## MgZnO₂ (magnesium zinc oxide) (P3m1)
GW (G₀W₀@LDA) results
calculated smallest direct gap: 3.663 eV
lab value: MgZnO2 (alloy, P63mc): band gap 4.5 eV (film)

## AlGaO₃ (aluminum gallium oxide) (R3c), biaxially strained by +1% in the (11-20) plane
HSE06@PBE results
calculated smallest direct gap: 5.585 eV
lab value: AlGaO3 (alloy, R-3c): band gap 6.45 eV (film, XPS energy-loss onset)

## BiSb₃S₂Te₄ (Cm), uniaxial [100] strain of +1.6%, laterally clamped
PBE+D3(BJ) results
calculated smallest direct gap: 0.148 eV

## Ga₂AlAs₃ (gallium aluminum arsenide) (P3m1)
PBE0 results
calculated smallest direct gap: 2.125 eV

## HfZr3Se6S2, sheet
HSE06@PBE results
calculated smallest direct gap: 1.258 eV

## cubic BTO (Pm-3m)
SCAN results
calculated smallest direct gap: 2.278 eV
lab value: band gap 3.41 eV (thermal gap from high-temperature equilibrium conductivity (above 600 C), conductivity minimum vs PO2)

## GaAlAs2 (P3m1)
DFT (r2SCAN) results
calculated smallest direct gap: 1.192 eV

## SrSc2PbO6 (R32)
DFT (PBE) results
calculated smallest direct gap: 0.454 eV

## β-NaFeO2-type magnesium silicon nitride, biaxially strained by +1% in the (010) plane
HSE06@PBE results
calculated smallest direct gap: 5.805 eV
lab value: MgSiN2 (Pna21): smallest direct gap 6.35 eV (film, optical transmittance)

## PbCaTi2O6 (I-42m)
hybrid DFT (HSE06) results
calculated smallest direct gap: 3.151 eV

## zinc-blende cadmium selenide (F-43m), under an applied pressure of 4 GPa
DFT (PBEsol) results
calculated smallest direct gap: 0.567 eV
lab value: CdSe (zinc blende, F-43m) at ambient pressure: band gap 1.71 eV

## RbKCl₂ (rubidium potassium chloride) (P4/mmm)
GW (G₀W₀@PBE) results
calculated smallest direct gap: 7.670 eV

## h-boron nitride (P6₃/mmc), uniaxial strain ∥ [11-20]: -0.8%
rev-vdW-DF2 results
remark: doubtful: the cell may not be fully relaxed
calculated smallest direct gap: 3.539 eV
lab value: BN (hexagonal layered, P63/mmc): smallest direct gap 6.36 eV (film, 300 K, photocurrent excitation spectroscopy)

## YSc2In2N5 (R-3m), -0.5% biaxial strain in the (11-20) plane
DFT (PBE) results
calculated smallest direct gap: 1.821 eV

## Sr₂SI₂ (Ibam)
HSE06@PBE results
calculated smallest direct gap: 4.098 eV

## GaAl4P5 (Cm), +2% biaxial strain in the (001) plane, other dimensions held
PBE0@PBE results
calculated smallest direct gap: 3.337 eV

## KLaPdO₃ (potassium lanthanum palladium oxide) (C2/m), biaxially strained by -0.8% in the (010) plane
DFT (PBE) results
calculated smallest direct gap: 0.758 eV

## NaMgP (P63mc)
GW (G₀W₀@LDA) results
calculated smallest direct gap: 1.638 eV

## KAgO (potassium silver oxide) (I4/mmm)
HSE06@PBE results
calculated smallest direct gap: 2.906 eV

## gamma-triphosphorus pentanitride
PBEsol+D3(BJ) results
calculated smallest direct gap: 3.108 eV

## YInGa₂Al₂P₆ (Cm)
GW (G₀W₀@PBE) results
calculated smallest direct gap: 1.990 eV

## ZnSiN₂ (zinc silicon nitride) (R3m)
DFT (LDA) results
calculated smallest direct gap: 0.806 eV

## Sn4Si4Te9S3 (P1)
hybrid DFT (HSE06) results
calculated smallest direct gap: 1.603 eV

## 1T-platinum(IV) sulfide
rVV10 results
calculated smallest direct gap: 0.689 eV

## SnGeSe₂ (Cm)
B3PW91 results
remark: doubtful: the step to a band edge, which was taken from another method's bands, may not hold here
calculated smallest direct gap: 0.306 eV

## As2STe2 (R3m)
revPBE+D3(BJ) results
remark: doubtful: the gap is so narrow that the bands may be crossed or inverted
calculated smallest direct gap: 0.087 eV

## B6N5As (Cm)
hybrid DFT (HSE06) results
calculated smallest direct gap: 2.173 eV

## PbTiO3 (Amm2)
GW (G₀W₀@PBE) results
calculated smallest direct gap: 4.333 eV

## MgZn₄S₅ (magnesium zinc sulfide) (R3m), biaxially strained by +1.5% in the (0001) plane
DFT (PBE) results
calculated smallest direct gap: 2.041 eV

## Ba₃ZrTi₂O₉ (barium zirconium titanium oxide) (Amm2), biaxially strained by +2% in the (001) plane
HSE06+D3(BJ)-ATM results
calculated smallest direct gap: 3.810 eV

## AlB₃N₄ (Imm2), under an applied pressure of 4 GPa
GFN1-xTB (tight binding) results
calculated smallest direct gap: 1.292 eV

## LiH (lithium hydride) (Fm-3m), uniaxial strain ∥ [110]: +1.5%
DFT (PBE) results
calculated smallest direct gap: 2.962 eV